Calculated properties

r2SCAN+D3(BJ) predicts that AlB2-type scandium diboride in P6/mmm has a product of resistivity and electron mean free path along the c direction of 12.10 10⁻¹⁶ Ω m².
DFT (PBEsol) predicts that LiAlO2 in I-42d has a static ε_r of 6.1.
rVV10 predicts that ZrS3 (zirconium trisulfide) in P2_1/m (+1.5% uniaxial strain along [010]) has a lowest ω_opt(Γ) (< 0 if imaginary) of 75.43 1/cm.
DFT (PBEsol) predicts that In2Ga5Sb7 in R3m has a lowest ω_opt(Γ) (< 0 if imaginary) of 23.04 1/cm, a directionally averaged lattice thermal conductivity κ_L at room temperature of 10.27 W/(m·K), a κ_L (⊥ c, 300 K) of 11.36 W/(m·K), a lattice thermal conductivity in the c direction at room temperature of 8.095 W/(m·K) and a direction-averaged lattice contribution to the thermal conductivity at room temperature with every element isotopically pure of 10.39 W/(m·K).
PET-OMat-S (machine-learned potential) gives In2NAs in R3m a lowest ω_opt(Γ) (< 0 if imaginary) of 53.12 1/cm.
r2SCAN+SOC predicts that MoPd5 in P-62m has an average DOS within approximately ±0.2 eV of the Fermi level of 0.928 states/eV per atom.
DFT (PBEsol) gives Ca2SiGeO6 in Fm-3m (on the lattice of Sr2SiGeO6) a static ε_r of 53.8.
MACE-MPA-0 (machine-learned potential) predicts that LuCuO2 in R-3m has an atomic volume of 14.7 Å³ per atom.
DFT (r2SCAN) predicts that α-tin (-1% biaxial strain in the (110) plane) has an average DOS within approximately ±0.2 eV of the Fermi level of 0.029 states/eV per atom, a ΔE vs. the undeformed cell of 2.004 meV per atom and a mean in-plane stress (negative in compression) of -0.916 GPa.
SCAN gives Pt2Si in I4/mmm an atomic volume of 14.9 Å³ per atom. Measurements on it find a volume of 15.49 Å³/atom (diffraction).
DFT (LDA) predicts that CdGaAsO in R3m has an average DOS within approximately ±0.2 eV of the Fermi level of 0.106 states/eV per atom.
DFT (r2SCAN) predicts that Sc3TiRh2 in P4mm has a ρ of 5.812 g/cm^3, a mean nearest-neighbor separation of 2.734 Å, a unit-cell parameter a of 3.176 Å, a cell parameter along the c axis of 11.00 Å and a mean first-shell distance at the Sc site of 3.108 Å.
SevenNet-l3i5 (machine-learned potential) gives Cs2NaInBr4 in P2/m (remark: without LO-TO splitting) a highest phonon wavenumber at q = 0 (without LO–TO splitting) of 98 1/cm.
DFT (PBEsol) predicts that zircon lutetium orthovanadate (-1.2% uniaxial strain along [001]) has a lowest ω_opt(Γ) (< 0 if imaginary) of 90.43 1/cm, a mean electronic dielectric constant ε_∞ of 4.492, a long-wavelength refractive index n_∞ averaged over polarisation directions of 2.119 and a Δn (n_e − n_o) of 0.194.
DFT (PBEsol) predicts that inverse spinel cadmium orthostannate in Imma (remark: without LO-TO splitting) has a highest phonon wavenumber at q = 0 (without LO–TO splitting) of 592 1/cm.
AM05 gives IrTaO4 in I4_1md a calculated band gap of 0.99 eV.
DFT (PBEsol) gives SrMgAu2Ge2 in P-3m1 an atomic volume of 20.7 Å³ per atom.
HSEsol gives 2H-tungsten diselenide (+3% uniaxial strain along [11-20], other dimensions held) a calculated band gap of 1.38 eV. In experiments on unstrained WSe2 (2H, P63/mmc), the band gap is 1.2 eV.
PET-OMat-S (machine-learned potential) gives ordered GaP0.25As0.5Sb0.25 in R3m a B_0 of 56 GPa.
DFT (r2SCAN) predicts that Li3BrICl in Cc (-0.75% biaxial strain in the (100) plane) has a unit-cell parameter a of 7.291 Å, a b lattice parameter of 12.42 Å, a cell parameter along the c axis of 7.171 Å, a ρ of 2.853 g/cm^3, a mean nearest-neighbor separation of 2.464 Å and a minimum distance from Li to its nearest neighbors of 2.373 Å.
DFT (LDA) predicts that MgMn5SSe5 in Cm (remark: not the ground state) has an average DOS within approximately ±0.4 eV of the Fermi level of 0.451 states/eV per atom, a spin polarization around the Fermi energy of -21.79 % and a maximum spin magnetic moment on a single atom of 4.175 Bohr magnetons.
DFT (PBEsol) gives Re2CoSn3 in Cmmm (on the lattice of Mn2CoSn3) (remark: without LO-TO splitting) a highest phonon wavenumber at q = 0 (without LO–TO splitting) of 288 1/cm.
DFT (PBEsol) predicts that Ag3NO3S in R3c has an electron effective mass m* of 0.69 m₀.
DFT (PBEsol) gives Zr2GaC in R-3m an average DOS within approximately ±0.2 eV of the Fermi level of 0.346 states/eV per atom, a mean magnitude of the group velocity on the Fermi surface of 5.055 10⁵ m/s, a G_VRH of 82.80 GPa, a modulus of elasticity (Hill average) of 206.3 GPa, an orientationally averaged unscreened plasma frequency of 4.084 eV and an intraband plasma frequency ω_p (E ∥ ab) of 4.634 eV.